Computed values

| Formula | Symmetry | Case | lab value | Functional | Remark | Result |
|---|---|---|---|---|---|---|
| wurtzite AlSb | P63mc | - | AlSb (F-43m): highest zone-centre phonon 319 cm⁻¹ (infrared reststrahlen reflectivity) | RPBE+D3 | without LO-TO splitting | highest phonon wavenumber at q = 0 (without LO–TO splitting) 320 1/cm |
| Ta2Si4C5Ge | P3m1 | - | - | GGA-PBEsol | - | calculated band gap 0.00 eV |
| Al3P2As | P3m1 | - | - | GGA-PBE | - | lattice constant a 3.945 angstrom; lattice constant c 9.667 angstrom; mass per unit volume 2.776 g cm⁻³; average nearest-neighbor distance 2.399 angstrom; shortest P nearest-neighbour distance 2.385 angstrom; maximum first-shell P–neighbour separation r_max 2.405 angstrom |
| Ga2B3N3As2 | Cm | at 4 GPa | - | GGA-PBEsol | - | V/N 10.8 A^3/atom |
| CuGaS2 (copper gallium sulfide) | P3m1 | - | - | r²SCAN | - | electronic density of states near the Fermi level (within about 0.2 eV) 0.064 states/eV per atom |
| ordered CsSnBr1.5I1.5 | Cmmm | -1.5% uniaxial strain along [100] | - | r²SCAN | - | V/N 43.5 A^3/atom |
| open-framework silicon (Si24) | - | +3% biaxial strain in the (100) plane | unstrained Si (Fd-3m): hole mass 0.537 m_e | GGA-PBE | - | directionally averaged hole effective mass (harmonic mean) 0.297 m0; E_strained − E_unstrained 22.22 meV atom⁻¹; average in-plane stress (σxx + σyy)/2 (tensile > 0) 5.165 GPa |
| AlGaMnTe4 | - | ultrathin sheet | - | GGA-PBE | - | average nearest-neighbor distance 2.677 angstrom; vertical height h between the lowest and highest atoms 10.71 angstrom; lattice constant a 4.204 angstrom; average Te-site bond length (first coordination sphere) 2.719 angstrom |
| Li2AgF3 | I4/mmm | on the lattice of NaLi2F3 | - | GGA-PBEsol | - | calculated lowest direct band-gap energy E_dir 2.808 eV |
| Al2NP | R3m | - | - | PBE+D3 | - | frequency of the lowest Γ-point optical mode (negative values denote imaginary frequencies) 151.7 1/cm |
| PbBaCs2Br6 | P4/mmm | on the lattice of Cs2BaPbI6 | - | HSE06@PBE | - | calculated band gap 3.34 eV |
| MgTe (magnesium telluride) | P63/mmc | - | MgTe (P63mc): volume 32.42 Å³/atom (diffraction) | LDA | - | V/N 30.5 A^3/atom |
| BiAlPAs | P3m1 | - | - | GGA-PBEsol | - | electronic density of states near the Fermi level (within about 0.4 eV) 0.286 states/eV per atom |
| Co2Ag4Rb2O5 | P21/c | - | - | PBE+U | - | max. atomic spin moment ms 2.550 Bohr magnetons |
| InVO4 (indium vanadate) | Cmmm | - | - | GGA-PBE | - | ΔHf -1.85 eV/atom |
| tetragonal ruthenium sesquisilicide | - | -3% uniaxial strain along [001] | - | GGA-PBEsol | - | average strain perpendicular to the loading direction 0.882 % |